Lattice constant a: calculated and measured

### Th2Pd (I4/mcm)
| source | value | notes |
|---|---|---|
| r²SCAN | 7.328 Å | calculated |
| measured | 7.33 Å | - |
| measured | 7.313 Å | diffraction |

### NaNbSe2 (P63/mmc)
| source | value | notes |
|---|---|---|
| PBE | 3.573 Å | calculated |
| PBEsol | 3.517 Å | calculated |
| measured | 3.476 Å | diffraction |

### EuCuOSe (P4/nmm)
| source | value | notes |
|---|---|---|
| PBEsol | 3.925 Å | calculated |
| measured | 3.936 Å | - |

### NpOs2 (Fd-3m)
| source | value | notes |
|---|---|---|
| PBEsol | 7.441 Å | calculated |
| measured | 7.528 Å | cubic Laves phase (MgCu2 type) |